Simulation summary

Task: estimate the r²SCAN result for Pt<sub>Pb</sub> (site 2 of 2) in red lead in Pbam, orthorhombic (sublattice concentration 1/12).
Answer: calculated widest gap in the density of states around E<sub>F</sub> 0.825 eV and calculated gap between the highest occupied and lowest unoccupied levels 0.825 eV
In experiments on Pb3O4 (P42/mbc), the band gap is 2.1 eV (n-type).

Q: What does HSE give for a neutral Sb vacancy (site 3 of 7) in In4Al3Sb7 in Cm (42-atom cell)?
A: The calculated widest gap in the density of states around E<sub>F</sub> is 0.606 eV and the calculated gap between the highest occupied and lowest unoccupied levels is 0.000 eV.

Task: estimate the BEEF-vdW result for Ba8Te4PS15 in Cm (remark: doubtful).
Answer: calculated widest gap in the density of states around E<sub>F</sub> 0.752 eV

Task: estimate the r²SCAN+D3(BJ)-ATM result for a neutral F interstitial in SrCaGa4O8 in Imm2 (28-atom cell).
Answer: calculated widest gap in the density of states around E<sub>F</sub> 2.923 eV and calculated gap between the highest occupied and lowest unoccupied levels 0.742 eV

Q: What does PBEsol+D3(BJ) give for V<sub>I</sub><sup>0</sup> in H<sub>6</sub>CdI<sub>2</sub>C<sub>2</sub>N<sub>2</sub>O<sub>2</sub> in P-1, triclinic (30-site supercell)?
A: The calculated widest gap in the density of states around E<sub>F</sub> is 1.431 eV and the calculated gap between the highest occupied and lowest unoccupied levels is 0.180 eV.

Q: What does ωB97X give for ferric arsenate in Pmn2<sub>1</sub>, orthorhombic (remark: not the ground state)?
A: The calculated widest gap in the density of states around E<sub>F</sub> is 7.968 eV, the calculated gap between the highest occupied and lowest unoccupied levels is 7.968 eV and the maximum site-projected spin moment is 4.270 μB.
When FeAsO4 (P21/c) is measured, the ordered moment is 4.01 μB (for Fe, 4.2 K, time-of-flight neutron powder diffraction).

Q: What does HSE give for S substituting for Sb (site 3 of 3) in Al8P2As3Sb3 in Cm (1 in 6)?
A: The calculated widest gap in the density of states around E<sub>F</sub> is 1.037 eV and the calculated gap between the highest occupied and lowest unoccupied levels is 0.000 eV.

Task: estimate the r²SCAN result for Al<sub>Zn</sub> in CdHg<sub>2</sub>ZnS<sub>4</sub> in R3m, rhombohedral (sublattice concentration 1/4).
Answer: calculated widest gap in the density of states around E<sub>F</sub> 0.544 eV and calculated gap between the highest occupied and lowest unoccupied levels 0.000 eV

Task: estimate the HSE result for a neutral Ga-on-In antisite (site 1 of 3) in In3Ga4PAs6 in R3m (42-atom cell).
Answer: calculated widest gap in the density of states around E<sub>F</sub> 0.612 eV and calculated gap between the highest occupied and lowest unoccupied levels 0.612 eV

Q: What does rVV10 give for Ge<sub>8</sub>SSe<sub>5</sub>Te<sub>2</sub> in Pm, monoclinic?
A: The calculated widest gap in the density of states around E<sub>F</sub> is 0.724 eV and the calculated gap between the highest occupied and lowest unoccupied levels is 0.724 eV.

Q: What does HLE17 give for germanium diselenide in I-42d, tetragonal?
A: The calculated widest gap in the density of states around E<sub>F</sub> is 2.018 eV and the calculated gap between the highest occupied and lowest unoccupied levels is 2.018 eV.
Experiment gives GeSe2 (amorphous) an optical gap of 2.2 eV (optical absorption).

Task: estimate the HSE result for V<sub>S</sub><sup>0</sup> in tin monosulfide in P2<sub>1</sub>/m, monoclinic (32-site supercell).
Answer: calculated widest gap in the density of states around E<sub>F</sub> 0.792 eV and calculated gap between the highest occupied and lowest unoccupied levels 0.792 eV
In experiments on undoped SnS (Pnma), the band gap is 1.01 eV (powder, diffuse reflectance spectroscopy).

Task: estimate the MVS result for Se<sub>S</sub><sup>0</sup> in Al<sub>2</sub>S<sub>2</sub>Se in I4<sub>1</sub>md, tetragonal (40-site supercell).
Answer: calculated widest gap in the density of states around E<sub>F</sub> 3.732 eV and calculated gap between the highest occupied and lowest unoccupied levels 3.732 eV

Task: estimate the GAM result for TiVO3 in R3c.
Answer: calculated widest gap in the density of states around E<sub>F</sub> 0.380 eV and calculated gap between the highest occupied and lowest unoccupied levels 0.380 eV

Task: estimate the DD-RSH-CAM result for YAlN<sub>2</sub> in P-4m2, tetragonal.
Answer: calculated widest gap in the density of states around E<sub>F</sub> 2.348 eV and calculated gap between the highest occupied and lowest unoccupied levels 2.348 eV

Q: What does HSE12 give for Ag2FeGeSe4 in Pm?
A: The calculated widest gap in the density of states around E<sub>F</sub> is 1.704 eV, the calculated gap between the highest occupied and lowest unoccupied levels is 1.704 eV and the maximum site-projected spin moment is 3.631 μB.

Q: What does TASK give for N<sub>O</sub> in a sheet of CdSn<sub>2</sub>O<sub>2</sub>Br<sub>2</sub> (25% N doping)?
A: The calculated widest gap in the density of states around E<sub>F</sub> is 3.358 eV and the calculated gap between the highest occupied and lowest unoccupied levels is 0.000 eV.

Task: estimate the HSE result for MgTlO6I in P312.
Answer: calculated widest gap in the density of states around E<sub>F</sub> 1.958 eV and calculated gap between the highest occupied and lowest unoccupied levels 1.958 eV

Task: estimate the GW (G₀W₀@r²SCAN) result for Rb<sub>2</sub>NaLiTe<sub>2</sub> in P-4m2, tetragonal.
Answer: calculated widest gap in the density of states around E<sub>F</sub> 3.727 eV and calculated gap between the highest occupied and lowest unoccupied levels 3.727 eV

Q: What does r²SCAN0 give for S<sub>O</sub> (5-fold site) in NaLaTiO<sub>4</sub> in P4/nmm, tetragonal (12.5% S doping)?
A: The calculated widest gap in the density of states around E<sub>F</sub> is 3.737 eV and the calculated gap between the highest occupied and lowest unoccupied levels is 3.737 eV.

Task: estimate the GGA-PBEsol result for W<sub>Ta</sub> in KNaTa<sub>2</sub>O<sub>6</sub> in Amm2, orthorhombic (sublattice concentration 1/6).
Answer: calculated widest gap in the density of states around E<sub>F</sub> 1.745 eV and calculated gap between the highest occupied and lowest unoccupied levels 0.000 eV

Q: What does HISS give for a neutral Rb vacancy in RbAgF2 in R-3m (28-atom cell)?
A: The calculated widest gap in the density of states around E<sub>F</sub> is 3.965 eV, the calculated gap between the highest occupied and lowest unoccupied levels is 0.362 eV, the total spin magnetic moment of the cell is 1 μB and the maximum site-projected spin moment is 0.131 μB.

Q: What does HSE give for Bi<sub>P</sub> in chalcopyrite zinc tin phosphide in I-42d, tetragonal (25% Bi doping)?
A: The calculated widest gap in the density of states around E<sub>F</sub> is 0.766 eV and the calculated gap between the highest occupied and lowest unoccupied levels is 0.766 eV.
In the lab, ZnSnP2 (chalcopyrite, I-42d) shows a band gap of 1.45 eV (300 K, direct, undoped).

Task: estimate the r²SCAN result for V<sub>Te</sub><sup>0</sup> (5-fold site) in BaCaZnTe<sub>3</sub> in Cmcm, orthorhombic (36-site supercell).
Answer: calculated widest gap in the density of states around E<sub>F</sub> 1.605 eV and calculated gap between the highest occupied and lowest unoccupied levels 1.605 eV